DFT results

Experimentally, AgGaSe2 (I-42d) has a band gap of 1.8 eV (chalcopyrite, 298 K) and a band gap of 1.83 eV (chalcopyrite, 300 K). QSGW with the vertex gives chalcopyrite AgGaSe2 [I-42d, no. 122] a band gap by QSGW with the vertex of 1.76 eV and a least direct gap by QSGW with the vertex of 1.76 eV.
When GaP (P63mc) is measured, the band gap is 2.19 eV (nanostructure, film, 10 K, photoluminescence excitation). QSGW with the vertex gives wurtzite GaP [P63mc] a band gap by QSGW with the vertex of 2.41 eV and a least direct gap by QSGW with the vertex of 2.41 eV.
In experiments on InS (Pnnm), the band gap is 1.9 eV (orthorhombic) and the smallest direct gap is 2.58 eV (orthorhombic, single crystal, 10 K, optical absorption). QSGW with the vertex gives orthorhombic InS a band gap by QSGW with the vertex of 2.04 eV and a least direct gap by QSGW with the vertex of 2.63 eV.
QSGW with the vertex gives AgZn2AlSe4 (silver zinc aluminum selenide) [I-42m, no. 121] a band gap by QSGW with the vertex of 2.83 eV and a least direct gap by QSGW with the vertex of 2.83 eV.
Measurements on AgGaTe2 (I-42d) find a band gap of 1.32 eV (chalcopyrite, direct) and a band gap of 1.31 eV (chalcopyrite, 300 K, direct). QSGW with the vertex predicts that chalcopyrite AgGaTe2 has a band gap by QSGW with the vertex of 1.52 eV and a least direct gap by QSGW with the vertex of 1.52 eV.
QSGW with the vertex gives NaInGeSe4 [I-4, no. 82] a band gap by QSGW with the vertex of 3.24 eV and a least direct gap by QSGW with the vertex of 3.24 eV.
QSGW with the vertex gives SrTeO4 [Pbcn, no. 60] a band gap by QSGW with the vertex of 6.32 eV and a least direct gap by QSGW with the vertex of 6.33 eV.
In experiments on MgSc2Se4 (Fd-3m), the band gap is 2.3 eV (powder, optical absorption) and the optical gap is 2.3 eV (a weak edge, below a stronger one near 2.8 eV, at 295 K, from a Tauc plot of absorption, on a powder). QSGW with the vertex predicts that spinel MgSc2Se4 [Fd-3m, no. 227] has a band gap by QSGW with the vertex of 2.79 eV and a least direct gap by QSGW with the vertex of 2.79 eV.